| crystal | space group | method | calculated direct gap E_g,dir [eV] | experiment |
|---|---|---|---|---|
| LaHfNO2 | Pmma | LAK | 1.800 | LaHfNO2 (Pnma): band gap = 3.35 eV |
| GeTeF6 | R-3 | WC | 1.417 | - |